Calculated properties

Compound; Space group; experiment; Method; C33 [GPa]; C44 [GPa]; C66 [GPa]
zinc-blende SiC; -; C44 = 236 GPa; PBE0; 418; 261; 261
triclinic WCuO4; -; -; r2SCAN+D3; 205; 80.1; 77.6
RhSb3; #204; -; LAK; 159; 47.4; 47.4
AlB2-type TaB2; #191; -; MS2; 416; 225; 258
spinel ZnCr2S4; Fd-3m; -; BLYP; 121; 46.2; 46.2
perovskite KMgF3; Pm-3m; C44 = 50 GPa (298 K, ultrasonic pulse superposition); revPBE+D3; 123; 44.8; 44.8
MgCa2Si2O7; #113; C33 = 151 GPa (295 K, piezoelectric resonance), C44 = 30 GPa (295 K, piezoelectric resonance), C66 = 54 GPa (295 K, piezoelectric resonance); MS2; 160; 27.1; 62.1
skutterudite Ru4LaP12; -; -; r2SCAN+D3; 326; 115; 115